Relaxed structures from a DFT study of Ir on Mo's site in MoSe2 (P63/mmc)

They can include metastable forms and reference structures, such as a clean host or a free molecule. Learned potentials proposed many of the starting structures, and made any amorphous part.

A periodic cell (IrMo17Se36, charge -1), relaxed in r2SCAN+rVV10 with forces of up to 0.17 eV/Å left:
54
Lattice="9.916 0 0 4.958 8.5875 0 0 0 13.0926" pbc="T T T"
Se 1.897 0.768 1.405
Se 4.992 0.921 1.599
Se 8.188 0.983 1.579
Se 6.565 3.865 1.645
Se 8.353 6.563 1.613
Se 11.576 6.627 1.647
Se 4.958 6.661 1.624
Se 3.205 3.809 1.667
Se 9.845 3.615 1.904
Ir 10.134 1.361 3.03
Mo 3.275 1.82 3.244
Mo 6.737 7.596 3.216
Mo 6.51 1.989 3.275
Mo 4.899 4.755 3.293
Mo 9.941 7.597 3.292
Mo 13.204 7.678 3.253
Mo 8.157 4.797 3.393
Mo 11.499 4.783 3.382
Se 8.372 1.161 4.775
Se 1.695 0.876 4.896
Se 4.954 0.933 4.935
Se 3.244 3.766 4.942
Se 4.976 6.723 4.884
Se 6.507 3.832 4.997
Se 8.276 6.714 4.987
Se 11.619 6.74 4.961
Se 9.847 4.032 5.159
Se 8.255 4.764 8.146
Se 11.561 4.768 8.143
Se 3.3 1.902 8.156
Se 6.606 1.904 8.155
Se 9.913 1.902 8.154
Se 4.946 4.771 8.15
Se 6.603 7.627 8.157
Se 9.914 7.629 8.151
Se 13.217 7.633 8.153
Mo 1.653 0.952 9.817
Mo 4.959 0.952 9.814
Mo 8.264 0.956 9.815
Mo 3.3 3.819 9.811
Mo 6.605 3.819 9.813
Mo 9.915 3.819 9.805
Mo 4.954 6.679 9.813
Mo 8.264 6.673 9.808
Mo 11.569 6.675 9.811
Se 3.304 1.907 11.47
Se 6.604 1.906 11.471
Se 9.912 1.906 11.473
Se 4.946 4.767 11.472
Se 8.26 4.761 11.468
Se 11.557 4.764 11.471
Se 6.607 7.619 11.467
Se 9.911 7.622 11.469
Se 13.213 7.629 11.473

A periodic cell (IrMo17Se36, charge -1, atomic moments summing to 1.8 μB), relaxed in r2SCAN+rVV10:
54
Lattice="9.916 0 0 4.958 8.5875 0 0 0 13.0926" pbc="T T T"
Se 1.818 0.847 1.491
Se 8.106 0.891 1.494
Se 4.958 0.913 1.586
Se 8.316 6.6 1.616
Se 11.527 6.607 1.618
Se 4.963 6.657 1.609
Se 3.262 3.822 1.662
Se 6.633 3.839 1.654
Se 9.905 3.622 1.886
Ir 9.928 1.354 3.008
Mo 6.686 7.613 3.229
Mo 13.161 7.632 3.23
Mo 3.354 1.882 3.257
Mo 6.535 1.91 3.255
Mo 4.949 4.769 3.288
Mo 9.921 7.608 3.293
Mo 8.239 4.814 3.384
Mo 11.559 4.821 3.386
Se 1.648 0.983 4.838
Se 8.282 1.027 4.82
Se 4.957 0.929 4.95
Se 4.96 6.716 4.891
Se 3.308 3.794 4.954
Se 6.586 3.803 4.962
Se 8.254 6.733 4.984
Se 11.597 6.744 4.976
Se 9.911 4.031 5.153
Se 3.303 1.904 8.157
Se 6.611 1.904 8.159
Se 9.914 1.903 8.158
Se 4.955 4.771 8.155
Se 8.258 4.766 8.156
Se 11.567 4.767 8.153
Se 6.606 7.631 8.159
Se 9.915 7.628 8.157
Se 13.222 7.633 8.158
Mo 1.654 0.953 9.819
Mo 4.96 0.952 9.815
Mo 8.266 0.954 9.82
Mo 3.307 3.818 9.816
Mo 6.61 3.817 9.818
Mo 9.918 3.817 9.811
Mo 4.959 6.678 9.817
Mo 8.264 6.673 9.814
Mo 11.571 6.675 9.815
Se 3.307 1.907 11.471
Se 6.606 1.906 11.473
Se 9.916 1.906 11.479
Se 4.954 4.767 11.477
Se 8.265 4.762 11.476
Se 11.563 4.763 11.476
Se 6.611 7.623 11.473
Se 9.914 7.624 11.472
Se 13.218 7.626 11.475

A periodic cell (IrMo17Se36, charge +1), relaxed in r2SCAN+rVV10 with forces of up to 0.11 eV/Å left:
54
Lattice="9.916 0 0 4.958 8.5875 0 0 0 13.0926" pbc="T T T"
Se 4.952 0.97 1.61
Se 3.286 3.797 1.621
Se 6.64 3.799 1.619
Se 9.921 3.959 1.553
Se 4.956 6.589 1.583
Se 8.272 6.703 1.583
Se 11.558 6.712 1.589
Se 1.536 0.934 1.715
Se 8.387 0.939 1.714
Mo 3.292 1.894 3.275
Mo 6.613 1.897 3.272
Ir 9.918 2.215 3.272
Mo 4.957 4.728 3.274
Mo 8.297 4.817 3.273
Mo 11.538 4.81 3.273
Mo 6.576 7.479 3.274
Mo 13.248 7.493 3.272
Mo 9.905 7.659 3.273
Se 1.541 0.933 4.839
Se 8.382 0.939 4.835
Se 4.955 0.971 4.936
Se 3.285 3.796 4.926
Se 6.643 3.797 4.926
Se 9.921 3.961 4.992
Se 4.955 6.588 4.963
Se 8.273 6.701 4.964
Se 11.559 6.713 4.956
Se 3.301 1.9 8.162
Se 6.612 1.899 8.162
Se 9.915 1.904 8.166
Se 4.957 4.758 8.165
Se 8.26 4.766 8.166
Se 11.569 4.766 8.165
Se 6.609 7.629 8.164
Se 9.915 7.63 8.165
Se 13.222 7.628 8.164
Mo 1.655 0.954 9.822
Mo 4.962 0.954 9.819
Mo 8.269 0.953 9.821
Mo 3.309 3.812 9.82
Mo 6.616 3.811 9.82
Mo 9.92 3.817 9.821
Mo 4.963 6.675 9.82
Mo 8.267 6.68 9.821
Mo 11.574 6.68 9.82
Se 3.303 1.901 11.479
Se 6.611 1.899 11.479
Se 9.915 1.904 11.477
Se 4.957 4.759 11.476
Se 8.26 4.766 11.474
Se 11.57 4.767 11.475
Se 6.608 7.628 11.477
Se 9.917 7.63 11.476
Se 13.223 7.626 11.477

A periodic cell (IrMo17Se36, charge +1, atomic moments summing to 1.8 μB), relaxed in r2SCAN+rVV10 with forces of up to 0.11 eV/Å left:
54
Lattice="9.916 0 0 4.958 8.5875 0 0 0 13.0926" pbc="T T T"
Se 4.969 0.94 1.566
Se 3.309 3.805 1.613
Se 6.614 3.814 1.609
Se 9.909 3.893 1.582
Se 4.961 6.655 1.594
Se 8.279 6.69 1.586
Se 11.561 6.685 1.603
Se 1.615 0.97 1.687
Se 8.306 0.972 1.68
Mo 3.372 1.887 3.27
Mo 6.551 1.903 3.271
Ir 9.913 2.061 3.271
Mo 4.96 4.759 3.269
Mo 8.247 4.802 3.27
Mo 11.57 4.778 3.27
Mo 6.617 7.552 3.269
Mo 13.229 7.56 3.27
Mo 9.911 7.651 3.271
Se 1.615 0.968 4.856
Se 8.306 0.97 4.862
Se 3.309 3.805 4.926
Se 6.614 3.815 4.931
Se 4.962 6.653 4.945
Se 11.562 6.685 4.937
Se 4.966 0.938 4.975
Se 9.908 3.892 4.957
Se 8.279 6.689 4.954
Se 3.303 1.903 8.159
Se 6.611 1.903 8.159
Se 9.915 1.906 8.161
Se 4.957 4.766 8.16
Se 8.262 4.768 8.16
Se 11.569 4.768 8.159
Se 6.609 7.632 8.159
Se 9.915 7.631 8.161
Se 13.221 7.631 8.159
Mo 1.656 0.956 9.816
Mo 4.963 0.956 9.816
Mo 8.269 0.956 9.816
Mo 3.31 3.816 9.816
Mo 6.615 3.817 9.815
Mo 9.921 3.818 9.815
Mo 4.962 6.681 9.815
Mo 8.267 6.682 9.816
Mo 11.574 6.681 9.815
Se 3.303 1.903 11.473
Se 6.611 1.904 11.473
Se 9.915 1.905 11.471
Se 4.957 4.766 11.471
Se 8.262 4.767 11.471
Se 11.569 4.767 11.472
Se 6.609 7.631 11.472
Se 9.916 7.629 11.471
Se 13.22 7.63 11.472

A periodic cell (IrMo17Se36, charge +3), relaxed in r2SCAN+rVV10 with forces of up to 0.13 eV/Å left:
54
Lattice="9.916 0 0 4.958 8.5875 0 0 0 13.0926" pbc="T T T"
Se 4.957 0.957 1.619
Se 3.308 3.808 1.614
Se 6.612 3.815 1.609
Se 9.909 3.866 1.618
Se 4.961 6.657 1.6
Se 8.278 6.687 1.586
Se 11.562 6.684 1.607
Se 1.616 0.943 1.67
Se 8.308 0.959 1.661
Mo 3.306 1.907 3.286
Mo 6.603 1.911 3.282
Ir 9.915 2.008 3.288
Mo 4.955 4.76 3.279
Mo 8.245 4.803 3.28
Mo 11.571 4.782 3.28
Mo 6.616 7.552 3.278
Mo 9.908 7.634 3.282
Mo 13.223 7.579 3.274
Se 1.621 0.937 4.907
Se 8.301 0.949 4.907
Se 4.96 0.959 4.946
Se 3.308 3.816 4.947
Se 9.91 3.871 4.942
Se 6.614 3.817 4.95
Se 4.955 6.651 4.957
Se 8.275 6.688 4.976
Se 11.564 6.69 4.952
Se 3.304 1.9 8.162
Se 6.609 1.899 8.161
Se 9.916 1.903 8.165
Se 4.956 4.77 8.163
Se 8.265 4.769 8.16
Se 11.566 4.768 8.159
Se 6.611 7.633 8.16
Se 9.913 7.631 8.161
Se 13.221 7.631 8.158
Mo 1.659 0.957 9.817
Mo 4.963 0.954 9.817
Mo 8.267 0.958 9.813
Mo 3.309 3.819 9.811
Mo 6.62 3.817 9.808
Mo 9.921 3.82 9.809
Mo 4.963 6.687 9.815
Mo 8.268 6.684 9.814
Mo 11.573 6.683 9.81
Se 3.303 1.905 11.468
Se 6.61 1.906 11.467
Se 9.914 1.908 11.464
Se 4.958 4.766 11.458
Se 8.262 4.768 11.464
Se 11.567 4.771 11.464
Se 6.61 7.633 11.467
Se 9.916 7.628 11.465
Se 13.215 7.633 11.463

A periodic cell (IrMo17Se36, charge -3), relaxed in r2SCAN+rVV10:
54
Lattice="9.916 0 0 4.958 8.5875 0 0 0 13.0926" pbc="T T T"
Se 1.854 0.862 1.486
Se 8.083 0.919 1.513
Se 4.968 0.891 1.555
Se 6.609 3.863 1.641
Se 8.328 6.577 1.617
Se 11.532 6.597 1.606
Se 4.961 6.684 1.624
Se 3.266 3.832 1.66
Se 9.907 3.552 1.953
Ir 9.936 1.219 3.03
Mo 6.728 7.626 3.228
Mo 13.12 7.636 3.238
Mo 3.421 1.895 3.253
Mo 6.468 1.952 3.254
Mo 4.946 4.784 3.288
Mo 9.936 7.588 3.295
Mo 8.209 4.8 3.388
Mo 11.569 4.832 3.38
Se 1.682 1.002 4.829
Se 8.262 1.074 4.799
Se 3.309 3.802 4.948
Se 4.963 6.742 4.887
Se 4.966 0.912 4.982
Se 6.556 3.831 4.973
Se 8.259 6.725 4.984
Se 11.597 6.728 4.998
Se 9.893 3.969 5.137
Se 9.913 1.904 8.148
Se 4.956 4.78 8.144
Se 8.258 4.764 8.143
Se 11.566 4.767 8.138
Se 13.221 7.635 8.148
Se 3.303 1.907 8.154
Se 6.612 1.907 8.154
Se 6.607 7.632 8.156
Se 9.917 7.631 8.15
Mo 1.653 0.957 9.818
Mo 4.963 0.957 9.814
Mo 8.264 0.955 9.819
Mo 3.303 3.826 9.813
Mo 6.609 3.819 9.816
Mo 9.917 3.82 9.807
Mo 4.957 6.683 9.816
Mo 8.266 6.667 9.811
Mo 11.572 6.668 9.81
Se 3.308 1.913 11.472
Se 6.611 1.912 11.479
Se 9.914 1.907 11.481
Se 4.954 4.774 11.479
Se 8.263 4.762 11.479
Se 11.561 4.766 11.481
Se 6.614 7.627 11.477
Se 9.917 7.624 11.47
Se 13.215 7.63 11.48

A periodic cell (IrMo17Se36, charge -2, atomic moments summing to 0.9 μB), relaxed in r2SCAN+rVV10 with forces of up to 0.17 eV/Å left:
54
Lattice="9.916 0 0 4.958 8.5875 0 0 0 13.0926" pbc="T T T"
Se 1.886 0.78 1.426
Se 4.982 0.902 1.582
Se 8.14 0.958 1.554
Se 6.588 3.864 1.644
Se 8.354 6.558 1.615
Se 11.563 6.624 1.615
Se 4.958 6.661 1.628
Se 3.223 3.809 1.668
Se 9.887 3.577 1.939
Ir 10.056 1.288 3.02
Mo 3.326 1.832 3.245
Mo 6.736 7.593 3.218
Mo 13.167 7.659 3.245
Mo 6.488 1.972 3.264
Mo 4.918 4.758 3.289
Mo 9.949 7.59 3.293
Mo 8.184 4.792 3.394
Mo 11.533 4.838 3.381
Se 8.334 1.131 4.775
Se 1.694 0.906 4.873
Se 3.266 3.766 4.935
Se 4.971 6.723 4.879
Se 4.956 0.919 4.95
Se 6.527 3.83 4.986
Se 8.276 6.714 4.985
Se 11.617 6.75 4.992
Se 9.876 4.003 5.151
Se 9.916 1.899 8.147
Se 4.952 4.77 8.143
Se 8.259 4.758 8.138
Se 11.563 4.762 8.134
Se 9.917 7.625 8.145
Se 13.221 7.629 8.148
Se 3.303 1.899 8.153
Se 6.61 1.9 8.151
Se 6.606 7.623 8.154
Mo 1.655 0.949 9.814
Mo 4.964 0.949 9.812
Mo 8.268 0.952 9.813
Mo 3.304 3.817 9.809
Mo 6.609 3.814 9.811
Mo 9.919 3.815 9.802
Mo 4.958 6.675 9.812
Mo 8.268 6.665 9.805
Mo 11.573 6.668 9.806
Se 3.307 1.905 11.469
Se 6.61 1.903 11.472
Se 9.916 1.902 11.473
Se 4.951 4.764 11.472
Se 8.264 4.756 11.469
Se 11.561 4.761 11.471
Se 6.613 7.617 11.469
Se 9.915 7.617 11.467
Se 13.215 7.625 11.473

A periodic cell (IrMo17Se36, atomic moments summing to 0.9 μB), relaxed in r2SCAN+rVV10 with forces of up to 0.12 eV/Å left:
54
Lattice="9.916 0 0 4.958 8.5875 0 0 0 13.0926" pbc="T T T"
Se 9.916 3.962 1.547
Se 4.961 0.946 1.567
Se 3.289 3.788 1.627
Se 6.634 3.795 1.628
Se 4.959 6.598 1.587
Se 8.272 6.699 1.59
Se 11.559 6.704 1.598
Se 1.547 0.96 1.728
Se 8.374 0.961 1.729
Mo 3.358 1.87 3.273
Mo 6.555 1.88 3.275
Ir 9.916 2.212 3.275
Mo 4.954 4.733 3.274
Mo 8.282 4.816 3.273
Mo 11.548 4.801 3.274
Mo 6.581 7.492 3.273
Mo 13.248 7.499 3.272
Mo 9.904 7.666 3.274
Se 1.548 0.958 4.822
Se 8.373 0.959 4.82
Se 3.289 3.788 4.919
Se 6.635 3.796 4.919
Se 11.561 6.705 4.949
Se 4.957 0.945 4.98
Se 9.915 3.963 5
Se 4.958 6.598 4.959
Se 8.271 6.699 4.957
Se 3.302 1.9 8.162
Se 6.612 1.899 8.161
Se 9.915 1.905 8.163
Se 4.957 4.76 8.162
Se 8.261 4.765 8.165
Se 11.57 4.766 8.164
Se 6.608 7.629 8.163
Se 9.915 7.63 8.164
Se 13.223 7.628 8.162
Mo 1.654 0.954 9.821
Mo 4.962 0.953 9.82
Mo 8.27 0.954 9.82
Mo 3.31 3.812 9.82
Mo 6.614 3.812 9.82
Mo 9.92 3.816 9.821
Mo 4.963 6.675 9.82
Mo 8.267 6.68 9.82
Mo 11.574 6.68 9.82
Se 3.302 1.9 11.48
Se 6.612 1.9 11.48
Se 9.915 1.904 11.479
Se 4.957 4.76 11.478
Se 8.26 4.766 11.475
Se 11.57 4.766 11.476
Se 6.607 7.628 11.478
Se 9.917 7.628 11.477
Se 13.223 7.627 11.477

A periodic cell (IrMo17Se36, atomic moments summing to 2.7 μB), relaxed in r2SCAN+rVV10 with forces of up to 0.11 eV/Å left:
54
Lattice="9.916 0 0 4.958 8.5875 0 0 0 13.0926" pbc="T T T"
Se 1.656 0.931 1.647
Se 4.955 0.941 1.595
Se 3.305 3.819 1.613
Se 6.607 3.823 1.611
Se 9.902 3.839 1.642
Se 4.962 6.676 1.616
Se 8.285 6.687 1.576
Se 11.554 6.682 1.585
Se 8.283 0.966 1.679
Mo 3.34 1.911 3.273
Mo 6.546 1.922 3.275
Ir 9.96 1.941 3.273
Mo 4.955 4.766 3.274
Mo 8.222 4.836 3.274
Mo 11.59 4.81 3.274
Mo 6.652 7.563 3.274
Mo 9.908 7.617 3.274
Mo 13.191 7.566 3.273
Se 1.657 0.931 4.901
Se 8.284 0.965 4.869
Se 3.305 3.818 4.934
Se 6.609 3.823 4.936
Se 9.902 3.838 4.904
Se 4.961 6.674 4.933
Se 4.953 0.939 4.954
Se 8.285 6.688 4.972
Se 11.556 6.683 4.962
Se 3.303 1.907 8.162
Se 6.61 1.907 8.162
Se 9.914 1.907 8.162
Se 4.956 4.77 8.162
Se 8.262 4.769 8.163
Se 11.566 4.769 8.162
Se 6.609 7.632 8.163
Se 9.915 7.634 8.163
Se 13.219 7.633 8.162
Mo 1.656 0.958 9.82
Mo 4.962 0.96 9.82
Mo 8.267 0.958 9.82
Mo 3.308 3.82 9.82
Mo 6.614 3.82 9.82
Mo 9.919 3.819 9.82
Mo 4.96 6.684 9.82
Mo 8.267 6.683 9.82
Mo 11.572 6.681 9.82
Se 3.303 1.907 11.479
Se 6.61 1.907 11.479
Se 9.915 1.905 11.478
Se 4.956 4.77 11.478
Se 8.262 4.769 11.477
Se 11.567 4.769 11.478
Se 6.609 7.632 11.477
Se 9.916 7.633 11.477
Se 13.219 7.633 11.478

A periodic cell (IrMo17Se36, charge +2, atomic moments summing to 0.9 μB), relaxed in r2SCAN+rVV10 with forces of up to 0.14 eV/Å left:
54
Lattice="9.916 0 0 4.958 8.5875 0 0 0 13.0926" pbc="T T T"
Se 4.957 0.971 1.613
Se 3.3 3.81 1.613
Se 6.627 3.814 1.61
Se 9.915 3.921 1.58
Se 4.957 6.635 1.589
Se 8.277 6.698 1.581
Se 11.557 6.702 1.594
Se 1.577 0.948 1.686
Se 8.341 0.955 1.68
Mo 3.299 1.91 3.277
Mo 6.612 1.914 3.276
Ir 9.913 2.121 3.277
Mo 4.959 4.752 3.274
Mo 8.272 4.811 3.275
Mo 11.556 4.799 3.274
Mo 6.603 7.526 3.272
Mo 13.229 7.542 3.27
Mo 9.908 7.651 3.275
Se 1.577 0.944 4.867
Se 4.958 0.971 4.938
Se 8.341 0.95 4.869
Se 3.301 3.812 4.936
Se 6.627 3.815 4.939
Se 9.916 3.923 4.968
Se 4.956 6.633 4.956
Se 8.275 6.699 4.968
Se 11.56 6.704 4.953
Se 3.303 1.907 8.165
Se 6.61 1.906 8.164
Se 9.916 1.911 8.167
Se 4.957 4.771 8.168
Se 8.263 4.774 8.165
Se 11.568 4.774 8.165
Se 6.61 7.638 8.165
Se 9.915 7.637 8.167
Se 13.222 7.636 8.164
Mo 1.657 0.962 9.822
Mo 4.963 0.961 9.821
Mo 8.268 0.962 9.82
Mo 3.31 3.822 9.819
Mo 6.618 3.821 9.818
Mo 9.921 3.825 9.818
Mo 4.963 6.688 9.821
Mo 8.267 6.689 9.821
Mo 11.574 6.688 9.819
Se 3.303 1.909 11.477
Se 6.611 1.909 11.477
Se 9.915 1.913 11.473
Se 4.958 4.77 11.471
Se 8.262 4.774 11.473
Se 11.568 4.775 11.474
Se 6.609 7.638 11.476
Se 9.916 7.636 11.474
Se 13.219 7.637 11.474

A periodic cell (IrMo17Se36, charge +2, atomic moments summing to 0.9 μB), relaxed in r2SCAN+rVV10 with forces of up to 0.17 eV/Å left:
54
Lattice="9.916 0 0 4.958 8.5875 0 0 0 13.0926" pbc="T T T"
Se 8.299 6.731 1.547
Se 1.684 0.961 1.617
Se 4.98 0.987 1.579
Se 3.322 3.856 1.589
Se 6.617 3.86 1.576
Se 9.908 3.878 1.625
Se 4.978 6.71 1.577
Se 11.584 6.723 1.578
Se 8.317 1.022 1.653
Mo 11.588 4.825 3.25
Mo 3.34 1.94 3.252
Mo 6.587 1.971 3.253
Ir 10.006 1.968 3.258
Mo 4.974 4.808 3.251
Mo 8.218 4.871 3.253
Mo 6.654 7.598 3.252
Mo 13.239 7.625 3.252
Mo 9.93 7.666 3.251
Se 1.689 0.957 4.893
Se 4.979 0.985 4.924
Se 8.319 1.016 4.862
Se 3.321 3.857 4.913
Se 6.619 3.865 4.926
Se 9.909 3.876 4.881
Se 4.976 6.707 4.927
Se 11.58 6.719 4.926
Se 8.303 6.732 4.959
Se 3.309 1.912 8.162
Se 6.615 1.912 8.162
Se 9.921 1.913 8.163
Se 4.96 4.776 8.165
Se 8.268 4.776 8.162
Se 11.572 4.776 8.161
Se 6.615 7.639 8.163
Se 9.92 7.64 8.163
Se 13.225 7.639 8.161
Mo 1.662 0.965 9.819
Mo 4.968 0.965 9.819
Mo 8.273 0.965 9.817
Mo 3.313 3.826 9.818
Mo 6.621 3.826 9.817
Mo 9.925 3.827 9.815
Mo 4.967 6.692 9.819
Mo 8.273 6.69 9.818
Mo 11.578 6.69 9.817
Se 3.308 1.913 11.474
Se 6.616 1.913 11.473
Se 9.92 1.915 11.47
Se 4.961 4.775 11.47
Se 8.269 4.776 11.472
Se 11.569 4.776 11.473
Se 6.615 7.639 11.473
Se 9.921 7.638 11.471
Se 13.223 7.64 11.473

A periodic cell (IrMo17Se36, charge +1), relaxed in r2SCAN+rVV10 with forces of up to 0.22 eV/Å left:
54
Lattice="9.916 0 0 4.958 8.5875 0 0 0 13.0926" pbc="T T T"
Se 8.292 6.694 1.526
Se 1.697 0.883 1.62
Se 4.958 0.939 1.58
Se 3.289 3.81 1.609
Se 6.585 3.822 1.581
Se 9.865 3.861 1.635
Se 4.952 6.669 1.583
Se 11.556 6.681 1.581
Se 8.342 1.008 1.701
Mo 3.327 1.882 3.26
Mo 6.538 1.944 3.257
Ir 10.071 1.963 3.256
Mo 4.952 4.771 3.258
Mo 11.556 4.794 3.258
Mo 8.157 4.873 3.257
Mo 6.655 7.51 3.259
Mo 9.905 7.622 3.259
Mo 13.217 7.565 3.256
Se 8.338 1.006 4.814
Se 1.687 0.886 4.897
Se 4.96 0.938 4.937
Se 3.29 3.81 4.908
Se 6.586 3.821 4.934
Se 9.864 3.854 4.874
Se 4.95 6.666 4.932
Se 11.558 6.68 4.934
Se 8.291 6.693 4.99
Se 3.301 1.905 8.149
Se 6.608 1.907 8.15
Se 9.914 1.905 8.149
Se 11.565 4.768 8.148
Se 13.218 7.632 8.149
Se 4.952 4.767 8.151
Se 8.258 4.768 8.15
Se 6.607 7.63 8.152
Se 9.915 7.633 8.152
Mo 1.654 0.957 9.807
Mo 4.96 0.958 9.806
Mo 8.267 0.958 9.806
Mo 3.305 3.818 9.806
Mo 6.611 3.819 9.807
Mo 9.918 3.818 9.805
Mo 4.958 6.681 9.806
Mo 8.266 6.682 9.806
Mo 11.572 6.681 9.806
Se 3.301 1.905 11.464
Se 6.609 1.905 11.463
Se 9.913 1.906 11.462
Se 4.951 4.768 11.462
Se 8.26 4.767 11.461
Se 11.564 4.768 11.463
Se 6.606 7.63 11.462
Se 9.916 7.631 11.46
Se 13.218 7.632 11.463

A periodic cell (IrMo17Se36, charge -2, atomic moments summing to 0.9 μB), relaxed in r2SCAN+rVV10:
54
Lattice="9.916 0 0 4.958 8.5875 0 0 0 13.0926" pbc="T T T"
Se 9.888 4.053 1.394
Se 4.933 0.972 1.581
Se 6.582 3.84 1.594
Se 3.321 3.862 1.589
Se 8.214 6.805 1.559
Se 11.552 6.765 1.571
Se 8.211 1.04 1.718
Se 4.934 6.782 1.664
Se 1.605 1.104 1.761
Mo 11.574 4.848 3.164
Mo 8.233 4.876 3.152
Mo 6.492 1.933 3.305
Mo 3.398 1.978 3.295
Mo 4.945 4.826 3.259
Mo 6.667 7.686 3.318
Mo 9.881 7.652 3.256
Mo 13.094 7.662 3.323
Ir 9.817 1.312 3.538
Se 9.895 3.62 4.609
Se 3.273 3.895 4.896
Se 6.634 3.885 4.889
Se 11.479 6.622 4.928
Se 4.94 6.718 4.935
Se 8.28 6.652 4.932
Se 1.781 0.946 5.029
Se 4.916 0.946 4.99
Se 8.027 0.898 5.09
Se 3.305 1.917 8.178
Se 6.602 1.919 8.178
Se 9.911 1.918 8.165
Se 4.954 4.779 8.167
Se 8.262 4.774 8.172
Se 11.559 4.772 8.171
Se 6.606 7.635 8.17
Se 9.911 7.638 8.175
Se 13.214 7.635 8.171
Mo 1.649 0.962 9.827
Mo 4.957 0.962 9.837
Mo 8.264 0.964 9.827
Mo 3.306 3.829 9.831
Mo 6.607 3.83 9.832
Mo 9.913 3.828 9.839
Mo 4.956 6.689 9.831
Mo 8.26 6.686 9.834
Mo 11.567 6.682 9.834
Se 3.298 1.913 11.493
Se 6.611 1.913 11.493
Se 9.911 1.912 11.492
Se 4.954 4.783 11.496
Se 8.256 4.777 11.499
Se 11.565 4.775 11.499
Se 6.602 7.643 11.491
Se 9.913 7.634 11.494
Se 13.218 7.641 11.491

A periodic cell (IrMo17Se36, charge -1), relaxed in r2SCAN+rVV10 with forces of up to 0.14 eV/Å left:
54
Lattice="9.916 0 0 4.958 8.5875 0 0 0 13.0926" pbc="T T T"
Se 4.979 0.915 1.494
Se 9.908 3.966 1.54
Se 3.284 3.773 1.638
Se 6.622 3.792 1.63
Se 4.963 6.61 1.59
Se 8.272 6.7 1.597
Se 11.561 6.702 1.606
Se 8.346 0.978 1.741
Se 1.58 0.993 1.75
Mo 3.462 1.825 3.274
Mo 6.477 1.853 3.275
Ir 9.901 2.224 3.274
Mo 4.949 4.737 3.272
Mo 8.277 4.81 3.272
Mo 11.535 4.795 3.274
Mo 6.59 7.508 3.273
Mo 13.247 7.505 3.273
Mo 9.906 7.686 3.275
Se 1.576 0.99 4.799
Se 8.344 0.976 4.808
Se 3.284 3.775 4.908
Se 6.622 3.795 4.913
Se 11.562 6.703 4.942
Se 9.905 3.966 5.006
Se 4.962 6.608 4.955
Se 8.27 6.7 4.951
Se 4.97 0.912 5.056
Se 3.305 1.899 8.159
Se 6.612 1.899 8.16
Se 9.916 1.905 8.161
Se 4.957 4.76 8.159
Se 8.262 4.765 8.163
Se 11.571 4.764 8.164
Se 6.607 7.629 8.161
Se 9.916 7.63 8.161
Se 13.224 7.63 8.159
Mo 1.654 0.954 9.82
Mo 4.961 0.952 9.822
Mo 8.272 0.953 9.821
Mo 3.313 3.81 9.821
Mo 6.613 3.813 9.82
Mo 9.919 3.815 9.822
Mo 4.96 6.674 9.819
Mo 8.267 6.68 9.82
Mo 11.574 6.682 9.819
Se 3.302 1.899 11.483
Se 6.612 1.9 11.482
Se 9.916 1.903 11.484
Se 4.957 4.761 11.483
Se 8.258 4.766 11.477
Se 11.571 4.766 11.477
Se 6.606 7.627 11.479
Se 9.917 7.626 11.48
Se 13.222 7.627 11.478
